formula; space group; case; method; remark; result; experiment
HfNbCr2Mo4; P4/mmm, no. 123; -1% uniaxial strain along [001]; DFT (PBEsol); doubtful: the average over energy may be far from the value at the Fermi level itself, and can even change the other way; density of states within about 0.2 eV of the Fermi level 0.666 states/eV per atom; -
SnHf3O8; P3m1, no. 156; -1% biaxial strain in the (10-10) plane; DFT (PBEsol); -; electron effective mass 1.17 m_e; -
AlBN2; P-4m2, no. 115; +2% biaxial strain in the (100) plane, other dimensions held; r2SCAN meta-GGA; doubtful; hole mass (harmonic mean over directions) 0.718 m_e; -
ErCo2Cd3; Cmcm, no. 63; -; DFT (PBE); -; "lattice constant a 9.247 Å; lattice constant b 9.301 Å; lattice constant c 5.287 Å"; -
NiAs-type magnesium telluride; -; -; MACE-MPA-0 (machine-learned potential); -; volume 26.6 Å³/atom; MgTe (P63mc): volume 32.42 Å³/atom (diffraction)
TaReSe3Te; P3m1, no. 156; -; DFT-LDA; -; "density of states within about 0.2 eV of the Fermi level 0.787 states/eV per atom; largest spin moment on one atom 0.000 μB"; -
DyMn16Ir12; R3m, no. 160; -; DFT (PBE); -; volume 14.7 Å³/atom; -
Ti2Se3S; -; sheet, +3% biaxial strain in its plane; DFT (PBE); -; electron affinity 5.66 eV; -
InAlPI; P4mm; -; MACE-MPA-0 (machine-learned potential); doubtful: it includes the strain energy of another functional's geometry; formation energy -0.05 eV/atom; -
double perovskite La2CrFeO6; R-3, no. 148; -1% uniaxial strain along [0001]; DFT (PBE); not the ground state; "lattice constant a 5.624 Å; lattice constant c 13.26 Å; density 6.604 g/cm³; mean distance to the nearest neighbour 2.073 Å; shortest distance from Fe to its first shell of neighbours 2.026 Å; longest distance from Fe to its first shell of neighbours 2.026 Å"; -
NaFeVF6; P321; -; PBE+U; -; formation energy -2.96 eV/atom; -
InGaAlP3; Cm, no. 8; +1.5% biaxial strain in the (100) plane; DFT (PBE); -; volume 23.0 Å³/atom; -
strontium hafnate; Imma, no. 74; -0.5% uniaxial strain along [100]; HSE06@PBE; -; computed smallest direct gap 5.942 eV; SrHfO3 (Pnma): band gap 6.1 eV (film, spectroscopic ellipsometry)
MgAl; P2/m, no. 10; +1% uniaxial strain along [001]; SevenNet-0 (machine-learned potential); -; "energy relative to the unstrained cell 0.133 meV/atom; uniaxial stress, positive in tension 0.214 GPa"; -
FeZn13; C2/m; -; LDA (VWN); -; computed band gap 0.00 eV; -
Hf2ZrVN4; Cmmm, no. 65; -; DFT (PBEsol); -; volume 10.9 Å³/atom; -